First-principles data

Task: estimate the GGA-PBE result for Sr2In2AlPb (P3m1, trigonal).
Answer: energy of formation -0.35 eV per atom

Task: estimate the GGA-PBEsol result for lithium hexafluorohafnate (P-31m, trigonal).
Answer: volume 10.9 Å³ per atom
As measured, Li2HfF6 (P-31m) has a volume of 11.06 Å³/atom (293 K, diffraction).

Task: estimate the r²SCAN result for MgCrO3 (Pm-3m, cubic).
Answer: density of states within about 0.2 eV of the Fermi level 0.746 states/eV per atom, spin polarisation near the Fermi level 100 % and largest spin moment on one atom 1.953 μB

Task: estimate the GGA-PBEsol result for Fe2CoMn (R3m, rhombohedral) (biaxially strained by -1.5% in the (0001) plane).
Answer: density of states within about 0.2 eV of the Fermi level 1.501 states/eV per atom, mean Fermi velocity 2.501 10⁵ m/s, spin polarisation near the Fermi level -5.18 % and largest spin moment on one atom 1.946 μB